1. hexagonal CrSi₂: HSE06 calculated minimum direct energy gap 1.633 eV [observed: smallest direct gap 0.67 eV (optical absorption)]
2. tetragonal PbO (I4/m): HISS calculated minimum direct energy gap 2.991 eV [observed: PbO (P4/nmm): smallest direct gap 2.84 eV (300 K, optical absorption)]